BLYP run on Sb2S3, sheet finished: ionization potential (IP) = 5.73 eV
LDA run on CaFeLa2O6 [R-3] (remark: doubtful: it includes the strain energy of another functional's geometry) finished: ΔHf = -3.07 eV/atom
Tersoff (force field) run on ordered Ge0.75Si0.25 [R-3m] finished: cell volume per atom = 21.9 Å³/atom
PET-MAD-S 1.6+D3(BJ) (machine-learned potential) run on AlCl3 [C2/m], +2.4% biaxial strain in the (001) plane finished: cell volume per atom = 23.0 Å³/atom [experiment: unstrained AlCl3 (C2/m): volume = 22.09 Å³/atom (diffraction)]
PBEsol run on ordered Sc0.5In0.25Al0.25N [R3m], R3m order with 30% unlike pairs finished: theoretical density = 5.513 g/cc, average nearest-neighbor distance = 2.188 Å, a-axis lattice constant = 3.139 Å, unit-cell parameter c = 60.95 Å
PBEsol run on Br3ClFeMg, freestanding sheet, +2% uniaxial strain in its plane, at right angles to a shortest lattice vector finished: electronic DOS in a window of about ±0.2 eV centered on the Fermi energy = 0.658 states/eV per atom, spin polarisation near the Fermi level = -100 %, largest on-site spin moment = 3.459 μB, elastic strain energy = 1.548 meV atom⁻¹, σ2D (uniaxial, tensile positive) = 0.685 N/m
PBEsol run on ordered Mg0.25Zn0.75O [P3m1] (remark: doubtful: the differences between the cells may be largely numerical noise or rounding) finished: electron effective mass = 0.20 m_e
PBE run on AlAs2Ga2N [Imm2] finished: calculated energy gap = 0.00 eV